rMS-RPBEl run on ZrSn₂HfS₈ [C2/m] finished: enthalpy of formation = -0.9 eV per atom
PET-OMat-S (machine-learned potential) run on Hg3ZnSe2Te2 [R3m] finished: arithmetic mean of the Voigt and Reuss shear moduli = 13.78 GPa, VRH-averaged elastic modulus E = 36.89 GPa, elastic constant C11 = 58.79 GPa, elastic constant C12 = 27.73 GPa, elastic constant C13 = 25.31 GPa, elastic constant C33 = 68.76 GPa
DFT-r2SCAN run on ZnMn₃La₂Ge₄ [P-4m2] finished: magnetic moment = 1.0 Bohr magnetons per atom
vdW-DF2 run on BeHg3S4 [P-43m] (remark: without LO-TO splitting) finished: highest phonon wavenumber at q = 0 (without LO–TO splitting) = 396 cm-1
DFT-r2SCAN run on HgPb₂STe₂ [I4/mmm], P = 4.5 GPa finished: a-axis length = 4.450 Å, c = 17.42 Å, volumetric mass density = 8.688 g/cm^3, average nearest-neighbor distance ⟨dNN⟩ = 2.706 Å, average Hg-site bond length (6 nearest neighbors) = 3.019 Å
SevenNet-l3i5 (machine-learned potential) run on RhCdTe [F-43m] finished: frequency of the lowest Γ-point optical mode (negative values denote imaginary frequencies) = 109.5 cm-1
PET-OMAD-S (machine-learned potential) run on HfCu₂S₂Se [C2/m] finished: frequency of the lowest Γ-point optical mode (negative values denote imaginary frequencies) = 48.23 cm-1
r²SCAN+SOC run on Sn₃Pb₃S₄Se₂ [P3m1], -1% strain applied along the [11-20] axis (remark: doubtful: the cells may differ in a second way, such as a distortion that only some of them made, so their differences needn't come from the stated change) finished: V/N = 27 Å³ per atom
SOGGA run on rocksalt cobalt(II) oxide [Fm-3m], biaxially strained by +0.8% in the (110) plane (remark: not the ground state) finished: V/N = 9 Å³ per atom; vs observed: unstrained CoO (Fm-3m): volume = 9.65 Å³/atom (diffraction)
LDA (VWN) run on Mo₃TiS₆Te₂ [P3m1], cell parameters taken from ZrMo₃S₆Te₂ finished: mean density of states in a window of roughly ±0.4 eV centred on EF = 0.242 states/eV per atom
SevenNet-l3i5 (machine-learned potential) run on Ga2BNP2 [Cm] finished: bulk elastic modulus = 93 GPa
WC run on cobalt [Fm-3m], -2% strain applied along the [001] axis finished: mean density of states in a window of roughly ±0.2 eV centred on EF = 1.138 states/eV per atom, mean Fermi velocity ⟨vF⟩ = 3.749 10⁵ m/s, spin polarization near the Fermi level = -73.41 %, max. atomic spin moment ms = 1.680 μB; vs observed: Co (cubic close-packed (fcc), nanocrystalline, Fm-3m): ordered moment = 1.8 μB (film, 21.6 nm, for Co, 300 K, SQUID magnetometry)